Computed values

SnNi2Ti2 (P4_2/mnm) by PBEsol -> average volume per atom 14.4 Å3/atom
Zn4HgS2Te3 (R3m) by PET-MAD-S 1.6 (machine-learned potential) -> average volume per atom 26.0 Å3/atom
HfTe2 (R-3m) by r²SCAN+D3(BJ) -> average volume per atom 31.5 Å3/atom
Ti2NbP (Cmcm) by HSE06 -> average volume per atom 15.3 Å3/atom
MoNi4 (I4/m) by PET-OMat-S (machine-learned potential) -> average volume per atom 11.6 Å3/atom; vs experiment: volume = 11.66 Å³/atom (diffraction)
Pt2RhSc (C2/m) by PBEsol -> average volume per atom 15.1 Å3/atom
InGaAl8P8Sb2 (C2) by PBEsol -> average volume per atom 22.4 Å3/atom
YSc5Ga2O2 (Amm2) by MACE-MPA-0 (machine-learned potential) -> average volume per atom 17.6 Å3/atom
PdNiPt4Fe8 (Amm2) by EAM (force field) (remark: doubtful: it relaxed to a cell whose proportions differ from the given one's by over 8%) -> average volume per atom 12.4 Å3/atom
Pt2CoGe4 (C2/m) by r²SCAN+rVV10 -> average volume per atom 15.8 Å3/atom
KFr2I3 (P-3m1) by HSE06 -> average volume per atom 56.7 Å3/atom
Sr2MnReSi2 (P-4m2) by r²SCAN+rVV10 -> average volume per atom 24.6 Å3/atom
Rh2Ta (Cmmm) by r2SCAN -> average volume per atom 14.9 Å3/atom
GaAl3Se4TeS (Pm) by PBEsol -> average volume per atom 27.5 Å3/atom
PdMnNb2 (P4/mmm) by PET-OMat-S (machine-learned potential) -> average volume per atom 15.7 Å3/atom
GaPd2LaGe (P4/nmm) by PET-OMat-S (machine-learned potential) -> average volume per atom 19.8 Å3/atom
GaPtNb6 (I4/mmm) by PET-MAD-S 1.6 (machine-learned potential) -> average volume per atom 17.4 Å3/atom
AlNi2Tm2 (Immm) by PBEsol -> average volume per atom 17.8 Å3/atom
CuCsAs (C2/m) by PBEsol -> average volume per atom 30.0 Å3/atom
GaAlNi8Y4Ge6 (I-42m) by r²SCAN+rVV10 -> average volume per atom 15.6 Å3/atom
La2AlSi (Pmc21) by r²SCAN+rVV10+SOC -> average volume per atom 27.3 Å3/atom
Nb2MgS4 (Pnnm) by r²SCAN+rVV10 -> average volume per atom 17.9 Å3/atom
IrRh4 (I4/m) by r²SCAN+D3(BJ)-ATM -> average volume per atom 13.7 Å3/atom
CdSnSSe (Pmmn) by r2SCAN -> average volume per atom 23.9 Å3/atom